Computed values

## AlGaHgS₃Se in P1
SevenNet-l3i5 (machine-learned potential) results
cell volume per atom: 24.4 Å³/atom

## Rb₂HOBr in P2₁/m, under uniaxial strain of -1% in the [001] direction
PET-MAD-S 1.6+D3(BJ) (machine-learned potential) results
cell volume per atom: 25.4 Å³/atom

## ZrOTe in P4/nmm
PET-OMAD-S (machine-learned potential) results
cell volume per atom: 19.1 Å³/atom

## PbCdBe₂Se₄ in I4̄
HSE06 results
cell volume per atom: 23.8 Å³/atom

## RuO2 in P42/mnm
LDA results
cell volume per atom: 10.1 Å³/atom
measured: volume = 10.45 Å³/atom (diffraction)

## IrCaNaH₆ in F4̄3m
HSE06 results
cell volume per atom: 10.3 Å³/atom

## CdHg5S2Se4 in P1
PBEsol results
cell volume per atom: 27.5 Å³/atom

## LaSr4 in R-3m
HSE06 results
cell volume per atom: 51.2 Å³/atom

## In₃BN₂P₂ in P4̄m2, (001) plane strained biaxially by -1.5%
HISS+SOC results
cell volume per atom: 16.1 Å³/atom

## WMo3C4 in Pmm2
LDA results
cell volume per atom: 10.1 Å³/atom

## Cd2Zn2STe3 in Pmm2
LDA results
cell volume per atom: 27.9 Å³/atom

## WNbTa₂Se₆ in R3
PBEsol results
cell volume per atom: 19.7 Å³/atom

## disilicon carbide (Si₂C) in I4̄m2
SOGGA11 results
cell volume per atom: 12.8 Å³/atom

## half-Heusler IrZrSb
PET-OMAD-S (machine-learned potential) results
cell volume per atom: 20.8 Å³/atom

## ZrBi₂SrO₆ in R3, at p = 4 GPa
SevenNet-0 (machine-learned potential) results
cell volume per atom: 15.5 Å³/atom

## Mg₃BeTeS₃ in Cm
PBEsol results
cell volume per atom: 22.5 Å³/atom

## Ti₆Zr₂HfCN₂ in Cm
r2SCAN+D3(BJ)-ATM+SOC results
cell volume per atom: 15.1 Å³/atom

## VNb4 in R-3m
r²SCAN results
cell volume per atom: 17.1 Å³/atom

## La₂GeMoO₈ in I4̄, (001) plane strained biaxially by +2.4%
SevenNet-0 (machine-learned potential) results
cell volume per atom: 14.3 Å³/atom

## Ti3InC in Cmmm
PBEsol results
cell volume per atom: 15.4 Å³/atom

## V₃ScB₈ in P6/mmm
TM results
cell volume per atom: 8.2 Å³/atom

## PtTe in R-3m, -2.4% uniaxial strain along [1-100]
HSE06+D3(BJ) results
cell volume per atom: 21.2 Å³/atom
measured: unstrained PtTe (R-3m): volume = 22.65 Å³/atom (diffraction)

## MgV2O6 in Amm2
PBEsol results
cell volume per atom: 14.9 Å³/atom
measured: MgV2O6 (C2/m): volume = 11.28 Å³/atom (diffraction)

## strontium tin oxide (SrSnO₃) in R3̄
r2SCAN+rVV10 results
cell volume per atom: 14.6 Å³/atom
measured: SrSnO3 (Pnma): volume = 13.13 Å³/atom (diffraction)

## thortveitite (Sc2Si2O7) in C2/m
rigid-ion Morse (force field) results
cell volume per atom: 11.7 Å³/atom
measured: volume = 11.47 Å³/atom (diffraction)

## Sr2Ca2SiGeO8 in C2
vdW-DF3-opt2 results
cell volume per atom: 14.4 Å³/atom

## MoNb₄Hf in Amm2
HSE06 results
cell volume per atom: 18.1 Å³/atom

## RbNa2P in Pmmn
r²SCAN results
cell volume per atom: 29.9 Å³/atom

## HfZr3Hg2 in P4mm
PET-OMAD-S (machine-learned potential) results
cell volume per atom: 21.5 Å³/atom

## Zn₂AuAgZr₂ in P6̄m2, at p = 2.5 GPa
r²SCAN results
cell volume per atom: 17.4 Å³/atom

## AlGaHgTe₃Se in P1
r²SCAN results
cell volume per atom: 31.3 Å³/atom

## zinc-blende GaSb in F-43m, +2.4% biaxial strain in the (111) plane
LAK results
cell volume per atom: 31.9 Å³/atom